Calculated properties

Ag₂GeSeTe (P2₁/m, #11) by LDA (remark: doubtful: it includes the strain energy of another functional's geometry) → E_f 0.02 eV per atom
Ca₃LaFe₄C₄ (I4mm, #107) by PET-OMat-S (machine-learned potential) → E_f -0.16 eV per atom
CaAu₂In (Fm-3m, #225) by PBEsol (remark: without LO-TO splitting) → top zone-centre optical mode 203 cm⁻¹
CaAl₂O₄ (P2₁/m, #11) by r2SCAN → lowest optical phonon frequency at Γ (imaginary shown as negative) 157.1 cm⁻¹, mean high-frequency relative permittivity 3.083, polarization-averaged long-wavelength refractive index 1.756; vs expt.: CaAl2O4 (P21/c): refractive index 1.643 (at 589 nm, single value)
MgZn₂SbS₄ (I-42m, #121) by PET-OMat-S (machine-learned potential) → E_f -0.56 eV per atom
Cs₂AuBi (Cmcm, #63) by Hartree-Fock → calculated bandgap 5.14 eV
LiH₂N (P-42₁m, #113) by LDA → V/N 6.6 Å^3/atom; vs expt.: LiH2N (I-4): volume 8.15 Å³/atom (diffraction)
VRh3 (Pm-3m), -2.4% uniaxial strain along [001] by HSE06 → V/N 13.1 Å^3/atom; vs expt.: unstrained VRh3 (Pm-3m): volume 13.55 Å³/atom (diffraction)
CuAuSn (I4/mmm), +1% biaxial strain in the (001) plane by PBEsol → V/N 17.9 Å^3/atom
Pt (Fm-3m), +1% uniaxial strain along [111] by r2SCAN → phonon contribution to the basal-plane electrical resistivity at 300 K 9.955 μΩ·cm, phonon-limited resistivity along the c axis at 300 K 10.73 μΩ·cm, electron-phonon coupling parameter 0.688, electron MFP at 300 K 5.081 nm; vs expt.: unstrained Pt (Fm-3m): resistivity 10.6 μΩ cm (bulk), electron–phonon coupling constant 0.6 (empirical, from tunnelling, Tc and specific heat); unstrained Pt (cubic, Fm-3m): resistivity 10.5 μΩ cm (293 K)
V₆Pd₂CuAu (Amm2, #38) by r2SCAN → density of states within about 0.2 eV of the Fermi energy 0.806 states/eV per atom
RbYS₂ (R-3m, #166) by PET-OMAD-S (machine-learned potential) → V/N 26.4 Å^3/atom; vs expt.: volume 26.95 Å³/atom (302 K, diffraction)
W₂CoIrNi₂Si₆ (Fmm2, #42) by r2SCAN → E_f -0.19 eV per atom
Mo₃Ni (Pm-3n, #223) by HISS → V/N 14.0 Å^3/atom
Al₂B₃N₅ (I-4m2, #119) by PBEsol → lowest optical phonon frequency at Γ (imaginary shown as negative) 206.7 cm⁻¹
CuBC₄N₄ (P-43m, #215), ε_biax = -2.4% in the (111) plane by PET-OMAD-S (machine-learned potential) → strain energy Es 2.782 meV per atom, mean in-plane normal stress in the tension-positive convention -1.238 GPa
CdHg₂S₃ (Cc, #9) by PBE0 → calculated direct band gap 1.546 eV
AlB2-type TaB₂, ε_biax = -1.2% in the (10-10) plane by PBEsol → V/N 8.9 Å^3/atom; vs expt.: unstrained TaB2 (P6/mmm): volume 8.93 Å³/atom (diffraction)
MgThBr6 (C2/m) by r2SCAN+D3(BJ) → ρ_calc 4.676 g/cm^3, average nearest-neighbor distance 2.697 Å, unit cell dimension a 6.831 Å, lattice parameter b 11.79 Å, lattice parameter c 6.825 Å, cell angle beta (conventional cell) 108.0 °
Ca2Zn2SiAl (P-6m2) by PET-OMAD-S (machine-learned potential) → shear modulus (VRH average) 29.27 GPa, modulus of elasticity (Hill average) 72.45 GPa, elastic constant C11 123.7 GPa, elastic constant C12 35.34 GPa, elastic constant C13 37.95 GPa, elastic constant C33 35.93 GPa
AlNbO₄ (Pnc2, #30), uniaxial strain ε = +1.6% along [100] by r2SCAN → strain energy Es 2.629 meV per atom, uniaxial normal stress (compression negative) 5.227 GPa
WCoIr (Imm2, #44) by PBEsol+DMFT → largest long-lived d-shell local moment in the paramagnetic state 0.473 μ_B, maximum equal-time d-shell moment 1.531 μ_B, ratio of the quasiparticle effective mass to the band mass 1.496
Hf₂ZnN (R-3m, #166), ε_biax = -2.4% in the (0001) plane by r2SCAN (remark: without LO-TO splitting) → top zone-centre optical mode 552 cm⁻¹
HfSc2Ru3 (P4/mmm) by MACE-MPA-0 (machine-learned potential) → E_f -0.66 eV per atom